Calculated properties

| Formula | Space group | System | Theory | Lattice parameter a [Å] | Lattice constant b [Å] | c-axis lattice parameter [Å] | Crystal density [g/cc] | ⟨d$_{NN}$⟩ [Å] | Shortest P–neighbor distance in the first coordination shell [Å] | experiment |
|---|---|---|---|---|---|---|---|---|---|---|
| phosphorus | Cmce | (010) in-plane biaxial strain of +1% | PBE+D3(BJ) | 3.361 | 10.18 | 4.201 | 2.863 | 2.242 | 2.242 | P (orthorhombic black phosphorus, Cmce): a = 3.313, b = 4.374, c = 10.47 Å (on the paper's own axes); unstrained P (black, orthorhombic, Cmce): density = 2.7 g/cm³ |